tetragonal RbKS (space group P42/mmc) by MS-B86bl => ΔHf -1.03 eV per atom
monoclinic PbMg4Te3Se2 (space group C2/m) by r2SCAN meta-GGA (remark: doubtful) => electron band mass 0.42 m_0
rhombohedral RbTlPb2Cl6 (space group R3) by HSE06 hybrid DFT => theoretical band gap 3.71 eV
Sr3TiAl2O9 (space group P-3m1), -1% biaxial strain in the (0001) plane by MACE-MPA-0 (machine-learned potential) => strain energy 2.021 meV/atom, average in-plane normal stress (+ tensile, − compressive) -2.783 GPa
monoclinic ordered CsK0.5Rb0.5PtC2 (space group Cm), biaxial ε∥ = -2%, (010) plane by SCAN0 => theoretical band gap 2.44 eV
cubic La6GaFeO2 (space group Fm-3m) by SevenNet-l3i5 (machine-learned potential) (remark: not the ground state) => bulk modulus B 58 GPa
Cs2HfI6 (space group Fm-3m) by DFT (PBEsol) => volume per atom 42.5 Å³/atom [observed: volume 43.46 Å³/atom (diffraction)]
tetragonal Pt2Si by DFT (PBEsol) => ΔHf -0.75 eV per atom [observed: formation enthalpy -190 kJ/mol (298.15 K, calorimetry)]
orthorhombic ScTiCu2 (space group Pmma) by HSE06 hybrid DFT (remark: doubtful) => volume per atom 15.9 Å³/atom
rhombohedral PdNi2Sn4 (space group R-3m) by MACE-MPA-0 (machine-learned potential) => shear modulus (VRH average) 36.62 GPa, Hill Young's modulus EH 96.44 GPa, C11 130.1 GPa, C12 69.66 GPa, C13 63.11 GPa, C33 137.6 GPa
monoclinic NaBaAgSnTe2S2 (space group C2) by r2SCAN meta-GGA => ΔHf -1.00 eV per atom
hexagonal Mg2CoAl3 (space group P63/mmc) by HSE06 hybrid DFT => theoretical band gap 0.00 eV
tetragonal BeMg3S4 (space group I-42m) by B3LYP+SOC => theoretical band gap 5.07 eV
Hg3Zn5S7Se (space group P3m1) by PET-MAD-S 1.6 (machine-learned potential) => min. optical phonon freq. at Γ (imag. as negative) 16.56 cm⁻¹, orientation-averaged phonon thermal conductivity at 300 K 1.304 W/(m·K), lattice contribution to the thermal conductivity normal to the c axis at 300 K 1.689 W/(m·K), κL along the c axis at 300 K 0.535 W/(m·K), Tr(κL)/3 at 300 K with zero isotopic mass variance 1.332 W/(m·K)
monoclinic Rh2Co3Ni (space group C2/m), under uniaxial strain of +2% in the [001] direction by r2SCAN meta-GGA => magnetic moment per atom 1.39 μB per atom
C15b MgCu4Sn, biaxial ε∥ = +2%, (001) plane by PET-OMAD-S (machine-learned potential) => min. optical phonon freq. at Γ (imag. as negative) 61.32 cm⁻¹
BaCu2Al (space group P63/mmc) by r2SCAN meta-GGA => intrinsic resistivity at 300 K 21.2 micro-ohm cm
tetragonal B2NP (space group I-42d), external pressure of 3 GPa by M08-SO => theoretical band gap 5.84 eV
orthorhombic Sr2CuGe (space group Amm2) by rev-vdW-DF2 => ΔHf -0.35 eV per atom
tetragonal Li2GaF5 (space group P4/mmm) by PET-MAD-S 1.6 (machine-learned potential) => min. optical phonon freq. at Γ (imag. as negative) -283.4 cm⁻¹
WMoGe4 (space group Cmmm) by DFT (PBEsol) => theoretical band gap 0.00 eV
tetragonal Ti3FeAl4 (space group P4/mmm) by DFT (PBEsol) => ρ 4.342 g/cm^3, mean nearest-neighbour distance 2.669 angstrom, unit-cell parameter a 2.825 angstrom, c lattice constant 14.73 angstrom, mean distance between the titanium site and the 14 closest atoms 2.960 angstrom
monoclinic Ba2PbSnSe3S (space group Pm) by DFT (PBEsol) => theoretical band gap 1.18 eV
Cs2PtI6 (space group Fm-3m) by HSE06 hybrid DFT => theoretical band gap 1.52 eV [observed: band gap 1.3 eV (powder, experimental gap)]
tetragonal CrMoNi8 (space group P4/m) by optB88-vdW => volume per atom 11.2 Å³/atom
Ta2NbV3Mn6 (space group Cmmm), +2% biaxial strain in the (010) plane by HSE06 hybrid DFT => electronic density of states near the Fermi level (within about 0.4 eV) 0.207 states/eV per atom, strain energy 14.30 meV/atom, average in-plane normal stress (+ tensile, − compressive) 8.756 GPa
tetragonal HfNiCu (space group I4mm) by AM05+SOC => electronic density of states near the Fermi level (within about 0.2 eV) 0.403 states/eV per atom
monoclinic Na2TlInBr4 (space group P2/m), under uniaxial strain of +1.5% in the [100] direction by r2SCAN meta-GGA => min. optical phonon freq. at Γ (imag. as negative) 29.20 cm⁻¹
TiCu2Al (space group Fm-3m), -1.6% biaxial strain in the (001) plane by DFT (PBEsol) (remark: without LO-TO splitting) => highest Γ-point phonon frequency 306 cm⁻¹
tetragonal SrMgBiH (space group P4/nmm) by HSE06 hybrid DFT => ΘD (elastic) 238.6 K
MgY4Se7 (space group Cm) by vdW-DF-cx (remark: doubtful: it includes the strain energy of another functional's geometry) => ΔHf -1.82 eV per atom
rhombohedral LiZnH3 (space group R-3c) by DFT (PBEsol) => electron band mass 0.40 m_0